| Crystal | Space group | System | Theory | Remark | Result | lab value |
|---|---|---|---|---|---|---|
| Mg₃MoN₄ | Pmn2₁ | temperature: 300 | Boltzmann equation in PET-MAD, on a structure that the potential relaxed and DFT didn't | - | mean lattice thermal conductivity at 300 K by the Boltzmann equation in a learned potential 36.63 W/(m K); lattice thermal conductivity in its best direction at 300 K by the Boltzmann equation in a learned potential 40.11 W/(m K); lattice thermal conductivity in its worst direction at 300 K by the Boltzmann equation in a learned potential 30.56 W/(m K); ratio of the best direction's lattice thermal conductivity to the worst's at 300 K by the Boltzmann equation in a learned potential 1.31; mean lattice thermal conductivity with one isotope of each element at 300 K by the Boltzmann equation in a learned potential 39.38 W/(m K); mean width of the phonons, as a share of their frequency, at 300 K by the Boltzmann equation in a learned potential 0.70 % | - |
| wolframite-type MnMoO₄ | - | temperature: 300, grain: 20 | Boltzmann equation in PET-OMat, on a structure that the potential relaxed and DFT didn't | without scattering by spins | mean lattice thermal conductivity at 300 K by the Boltzmann equation in a learned potential 4.01 W/(m K); lattice thermal conductivity in its best direction at 300 K by the Boltzmann equation in a learned potential 6.02 W/(m K); lattice thermal conductivity in its worst direction at 300 K by the Boltzmann equation in a learned potential 2.43 W/(m K); ratio of the best direction's lattice thermal conductivity to the worst's at 300 K by the Boltzmann equation in a learned potential 2.48; mean lattice thermal conductivity with one isotope of each element at 300 K by the Boltzmann equation in a learned potential 4.03 W/(m K); lattice thermal conductivity along a at 300 K by the Boltzmann equation in a learned potential 3.60 W/(m K) | - |
| HgMgSe₂ | Pmn2₁ | temperature: 300 | Boltzmann equation in PET-MAD, on a structure that the potential relaxed and DFT didn't | - | mean lattice thermal conductivity at 300 K by the Boltzmann equation in a learned potential 1.28 W/(m K); lattice thermal conductivity in its best direction at 300 K by the Boltzmann equation in a learned potential 1.74 W/(m K); lattice thermal conductivity in its worst direction at 300 K by the Boltzmann equation in a learned potential 0.86 W/(m K); ratio of the best direction's lattice thermal conductivity to the worst's at 300 K by the Boltzmann equation in a learned potential 2.03; mean lattice thermal conductivity with one isotope of each element at 300 K by the Boltzmann equation in a learned potential 1.30 W/(m K); mean width of the phonons, as a share of their frequency, at 300 K by the Boltzmann equation in a learned potential 4.50 % | - |
| Cu₂GaInS₄ | I4̄ | temperature: 300 | Boltzmann equation in PET-MAD, on a structure that the potential relaxed and DFT didn't | - | mean lattice thermal conductivity at 300 K by the Boltzmann equation in a learned potential 5.44 W/(m K); lattice thermal conductivity in its best direction at 300 K by the Boltzmann equation in a learned potential 5.52 W/(m K); lattice thermal conductivity in its worst direction at 300 K by the Boltzmann equation in a learned potential 5.40 W/(m K); ratio of the best direction's lattice thermal conductivity to the worst's at 300 K by the Boltzmann equation in a learned potential 1.02; mean lattice thermal conductivity with one isotope of each element at 300 K by the Boltzmann equation in a learned potential 5.46 W/(m K); mean width of the phonons, as a share of their frequency, at 300 K by the Boltzmann equation in a learned potential 3.12 % | - |
| Al₂MgO₄ | Fd3̄m | temperature: 300 | Boltzmann equation in PET-MAD, on a structure that the potential relaxed and DFT didn't | - | mean lattice thermal conductivity at 300 K by the Boltzmann equation in a learned potential 33.51 W/(m K); lattice thermal conductivity in its best direction at 300 K by the Boltzmann equation in a learned potential 33.51 W/(m K); lattice thermal conductivity in its worst direction at 300 K by the Boltzmann equation in a learned potential 33.51 W/(m K); ratio of the best direction's lattice thermal conductivity to the worst's at 300 K by the Boltzmann equation in a learned potential 1.00; mean lattice thermal conductivity with one isotope of each element at 300 K by the Boltzmann equation in a learned potential 33.98 W/(m K); mean width of the phonons, as a share of their frequency, at 300 K by the Boltzmann equation in a learned potential 0.79 % | thermal conductivity = 0.15 W/(cm K) (spinel, single crystal, 298 K) |
| EuGd2Te4 | P2/m | temperature: 300 | Boltzmann equation in PET-OMat, on a structure that the potential relaxed and DFT didn't | without scattering by electrons or spins | mean lattice thermal conductivity at 300 K by the Boltzmann equation in a learned potential 2.30 W/(m K); lattice thermal conductivity in its best direction at 300 K by the Boltzmann equation in a learned potential 2.83 W/(m K); lattice thermal conductivity in its worst direction at 300 K by the Boltzmann equation in a learned potential 1.63 W/(m K); ratio of the best direction's lattice thermal conductivity to the worst's at 300 K by the Boltzmann equation in a learned potential 1.74; mean lattice thermal conductivity with one isotope of each element at 300 K by the Boltzmann equation in a learned potential 2.33 W/(m K); lattice thermal conductivity along a at 300 K by the Boltzmann equation in a learned potential 2.27 W/(m K) | - |
| GeInTe₃ | P3̄1m | temperature: 300 | Boltzmann equation in PET-MAD, on a structure that the potential relaxed and DFT didn't | - | mean lattice thermal conductivity at 300 K by the Boltzmann equation in a learned potential 1.64 W/(m K); lattice thermal conductivity in its best direction at 300 K by the Boltzmann equation in a learned potential 2.14 W/(m K); lattice thermal conductivity in its worst direction at 300 K by the Boltzmann equation in a learned potential 0.641 W/(m K); ratio of the best direction's lattice thermal conductivity to the worst's at 300 K by the Boltzmann equation in a learned potential 3.34; mean lattice thermal conductivity with one isotope of each element at 300 K by the Boltzmann equation in a learned potential 1.66 W/(m K); mean width of the phonons, as a share of their frequency, at 300 K by the Boltzmann equation in a learned potential 2.94 % | GeInTe3 (R-3): thermal conductivity = 0.78 W/(m K) (polycrystal, 295 K, laser flash with Dulong-Petit heat capacity) |
| CuV2O6 | P-1 | temperature: 300 | Boltzmann equation in PET-OMat, on a structure that the potential relaxed and DFT didn't | - | mean lattice thermal conductivity at 300 K by the Boltzmann equation in a learned potential 3.90 W/(m K); lattice thermal conductivity in its best direction at 300 K by the Boltzmann equation in a learned potential 5.43 W/(m K); lattice thermal conductivity in its worst direction at 300 K by the Boltzmann equation in a learned potential 2.21 W/(m K); ratio of the best direction's lattice thermal conductivity to the worst's at 300 K by the Boltzmann equation in a learned potential 2.46; mean lattice thermal conductivity with one isotope of each element at 300 K by the Boltzmann equation in a learned potential 3.91 W/(m K); mean width of the phonons, as a share of their frequency, at 300 K by the Boltzmann equation in a learned potential 3.14 % | - |